Calculated properties

Compound; Symmetry; Method; Cell parameter a [Å]; Length of lattice vector c [Å]; measured
MnBi2Te4; R-3m; PBE+D3(BJ); 4.280; 40.35; a = 4.334, c = 40.931 Å (room-temperature powder XRD)